Computed values

In the lab, ZrNCl (R-3m) shows a band gap of 2.5 eV. Calculations on alpha-ZrNCl with vdW-DF3-opt1 yield a calculated energy gap of 1.8 eV. With r2SCAN+rVV10, we obtain for NbCoGa2 (P4/mmm) (-3% uniaxial strain along [100], other dimensions held) a total magnetic moment per atom of 0.1 Bohr magnetons per atom. With BEEF-vdW, we obtain for ZrTe$_{2}$ (R$\bar{3}$m) (-0.5% biaxial strain in the (0001) plane) (remark: without LO-TO splitting) a highest Γ-point phonon frequency of 205 cm⁻¹. With SevenNet-l3i5 (machine-learned potential), we obtain for Au$_{3}$Sc$_{2}$Ca (P4/mmm) an elastic tensor component C$_{44}$ of 25.07 GPa, a Poisson's ratio ν$_{H}$ in the Hill approximation of 0.366, a longitudinal acoustic velocity (polycrystalline average) of 3.488 km/s, an isotropic aggregate V$_{S}$ of 1.604 km/s and a Debye characteristic temperature from elastic data of 194.3 K.